Crystal & Space group & Case & Theory & Remark & Result & experiment \\
\hline
tetragonal CuO$_{2}$Sr & P4/mmm & lattice fixed to that of CaCuO$_{2}$ & DFT (r2SCAN) & - & minimum optical phonon frequency ω$_{min}$ at the Γ point (imaginary modes negative) 169.1 1/cm & - \\
orthorhombic AuB$_{2}$Ti$_{2}$ & Cmmm & - & hybrid DFT (HSE06) & - & mean density of states in a window of roughly ±0.2 eV centred on E$_{F}$ 0.258 states/eV per atom & - \\
Mo2Cu3Ag3 & Amm2 & - & hybrid DFT (HSE06) & - & calculated energy gap 0.00 eV & - \\
monoclinic Bi$_{6}$Ca$_{3}$Sr & C2 & - & DFT (r2SCAN) & - & longitudinal wave velocity of the polycrystalline aggregate 2.897 km s⁻¹; S-wave velocity of the polycrystalline material 1.479 km s⁻¹; θ$_{D}$^el 153.4 K & - \\
In3BP3As & R3m & - & DFT (r2SCAN) & - & mean density of states in a window of roughly ±0.2 eV centred on E$_{F}$ 0.041 states/eV per atom & - \\
trigonal KP$_{2}$RbZn$_{2}$ & P-3m1 & - & SevenNet-0 (machine-learned potential) & - & bulk modulus 33 GPa & - \\
monoclinic CGe$_{3}$Si$_{6}$ & Cm & - & WC & doubtful: it includes the strain energy of another functional's geometry & heat of formation 0.20 eV per atom & - \\
alpha-zinc diphosphide & - & +1% (001) biaxial strain & DFT (r2SCAN) & without LO-TO splitting & maximum zone-center phonon frequency (no LO-TO splitting) 476 1/cm & - \\
GeSiC2 & R3m & +1% uniaxial strain along [0001] & DFT (r2SCAN) & - & ⟨ε$_{⊥}$⟩ -0.066 % & - \\
Rh2Fe3 & I4/mmm & - & DFT (LDA) & - & magnetization M 2.12 μB per atom & Fe0.6Rh0.4 (alloy): saturation moment per atom = 2.26 μB (0 K) \\
tetragonal AlCr$_{2}$Mn$_{3}$ & P4/mmm & P = 10 GPa & DFT-PBEsol & - & mean density of states in a window of roughly ±0.2 eV centred on E$_{F}$ 0.674 states/eV per atom & - \\
AlSc4InN6 & P3m1 & - & DFT-PBEsol & doubtful & orientationally averaged electronic relative permittivity ε$_{r}$,∞ 10.20; Tr(κ$_{L}$)/3 at 300 K 10.24 W/m-K; basal-plane (⊥ c) lattice thermal conductivity at T = 300 K 11.76 W/m-K; c-axis lattice thermal conductivity at 300 K 7.204 W/m-K; average κ$_{L}$ at 300 K (isotopically pure) 10.25 W/m-K; static refractive index n(0) averaged over directions 3.193 & - \\
monoclinic CuGaSSe & Cc & - & HSEsol & - & bulk modulus 80 GPa & - \\
InGaMgO4 & Imma & - & r2SCAN+D4 & - & static k value 9.8 & - \\
monoclinic AsBa$_{4}$BiCd$_{2}$Sb$_{2}$ & Pm & - & PET-MAD-S 1.6 (machine-learned potential) & without LO-TO splitting & maximum zone-center phonon frequency (no LO-TO splitting) 162 1/cm & - \\
TiWNiAl & F-43m & - & DFT-PBEsol & - & θ$_{D}$^el 319.7 K & - \\
monoclinic GeLi$_{2}$PbS$_{3}$Se & Cm & +2% (010) biaxial strain & hybrid DFT (HSE06) & - & calculated minimum direct band gap 2.993 eV & - \\
rhombohedral Al$_{8}$As$_{3}$PSb$_{4}$ & R3m & - & DFT (r2SCAN) & - & minimum optical phonon frequency ω$_{min}$ at the Γ point (imaginary modes negative) 31.69 1/cm; Tr(κ$_{L}$)/3 at 300 K 26.91 W/m-K; basal-plane (⊥ c) lattice thermal conductivity at T = 300 K 32.05 W/m-K; c-axis lattice thermal conductivity at 300 K 16.63 W/m-K; average κ$_{L}$ at 300 K (isotopically pure) 27.24 W/m-K & - \\
hexagonal AgBiPb & P6$_{3}$mc & lattice fixed to that of CdAgBi & DFT-PBEsol & - & minimum optical phonon frequency ω$_{min}$ at the Γ point (imaginary modes negative) 48.87 1/cm & - \\
hexagonal MoNi$_{3}$ & P6$_{3}$/mmc & - & DFT (r2SCAN) & - & mean density of states in a window of roughly ±0.2 eV centred on E$_{F}$ 0.966 states/eV per atom; relative energy E$_{rel}$ (reference: I4/mmm structure) 35.79 meV atom⁻¹ & - \\
orthorhombic ruthenium tetraphosphide & C222$_{1}$ & - & LAK & - & cell volume per atom 16.0 Å³/atom & RuP4 (P-1): volume = 15.44 Å³/atom (diffraction) \\
trigonal Be$_{2}$CdTe$_{6}$Zn$_{3}$ & P3m1 & - & DFT (r2SCAN) & - & hole eff. mass (directional harmonic avg.) 0.382 mₑ & - \\
Pd2Si & P4/nmm & - & hybrid DFT (HSE06) & - & calculated energy gap 0.00 eV & Pd2Si (P-62m): band gap = 0 eV (a metal, no gap) \\
monoclinic CaCo$_{3}$Cu$_{3}$La$_{3}$Li$_{2}$ & C2 & - & PET-OMat-S (machine-learned potential) & - & highest zone-center phonon frequency of the computed cell 322.3 1/cm & - \\
orthorhombic C$_{4}$Hf$_{2}$MoZr & Pmmm & - & PET-OMat-S (machine-learned potential) & - & minimum optical phonon frequency ω$_{min}$ at the Γ point (imaginary modes negative) 98.70 1/cm & - \\
SrPt3In2 & P6/mmm & - & PET-MAD-S 1.6 (machine-learned potential) & - & heat of formation -0.73 eV per atom & - \\
tetragonal Ba$_{6}$GaInO$_{10}$ & I-42m & - & SCAN+rVV10 & - & cell volume per atom 17.4 Å³/atom & - \\
rhombohedral Cs$_{2}$O$_{6}$SnTe & R3 & - & DFT-PBEsol & - & static k value 8.1 & - \\
orthorhombic Co$_{5}$Si & Cmmm & - & DFT-PBEsol & - & lattice parameter along the a axis 3.461 Å; lattice constant b 10.40 Å; cell length c 3.433 Å; density ρ 8.679 g/cm³; mean nearest-neighbour (NN) spacing 2.412 Å & - \\
triclinic CaGe$_{2}$O$_{5}$ & - & -1% (100) biaxial strain & rigid-ion Morse (force field) & - & cell volume per atom 11.7 Å³/atom & unstrained CaGe2O5 (P-1): volume = 11.35 Å³/atom (diffraction) \\
AgAuGa2Se4 & P2/m & - & r2SCAN+D3(BJ)+SOC & - & hole eff. mass (directional harmonic avg.) 0.611 mₑ; enthalpy of mixing ΔH$_{mix}$ from the P42/m end members AuGaSe$_{2}$ and AgGaSe$_{2}$ 1.441 meV atom⁻¹ & - \\
orthorhombic BHfNi$_{2}$Rh$_{3}$Ti$_{2}$ & Amm2 & - & DFT (r2SCAN) & - & average distance between Ti and its 13 nearest neighbours 2.740 Å & - \\